Simulation summary

Calculations on Ge5Si (space group P3m1) with DFT (PBEsol) yield a mean atomic volume of 22.4 A^3/atom.
With rSCAN, we obtain for trigonal LaLuO3 (space group P3m1, No. 156) a ΔHf of -3.83 eV/atom.
With DFT (PBEsol), we obtain for cubic PtRu7 (space group Im-3m, No. 229) (in the Ru7Co lattice) a DOS within ~0.2 eV of EF of 1.961 states/eV per atom.
With DFT (PBEsol), we obtain for hexagonal BMnNb (space group P-62m, No. 189) a ΔHf of -0.65 eV/atom.
Calculations on rhombohedral C2NbV (space group R-3m, No. 166) with MACE-MPA-0 (machine-learned potential) yield a mean atomic volume of 10.3 A^3/atom.
With DFT-LDA, we obtain for a 2D form of HfS2 (in the PtS2 lattice) a calculated band gap Eg of 0.88 eV.
Calculations on cubic AgCoCuSn (space group F-43m, No. 216) (at 5 GPa) with DFT (PBEsol) yield a DOS within ~0.2 eV of EF of 0.709 states/eV per atom and a mean carrier speed at the Fermi energy of 4.703 10⁵ m/s.
With PET-MAD-S 1.6 (machine-learned potential), we obtain for tetragonal GeO2 (space group I-4m2, No. 119) (-1% equibiaxial strain in (100)) a mean atomic volume of 16.8 A^3/atom. In experiments on unstrained GeO2 (P42/mnm), the volume is 9.20 Å³/atom (diffraction).
Calculations on Co2FeZn (space group P4/mmm) with DFT (PBEsol) yield a mean atomic volume of 11.1 A^3/atom.
Calculations on hexagonal C2Ta3V (space group P63/mmc, No. 194) with MACE-MPA-0 (machine-learned potential) yield a bulk modulus K of 257 GPa.
Calculations on tetragonal ordered Ge0.5Sn0.5O (space group P4mm, No. 99) (in the CdSnO2 lattice) with rev-vdW-DF2 yield a calculated band gap Eg of 1.23 eV.
Calculations on trigonal ordered In0.5Ga0.5Sb (space group P3m1, No. 156) with PET-MAD-S 1.6 (machine-learned potential) yield a lowest Γ-point phonon frequency excluding acoustic modes (imaginary reported as negative) of 41.39 cm-1.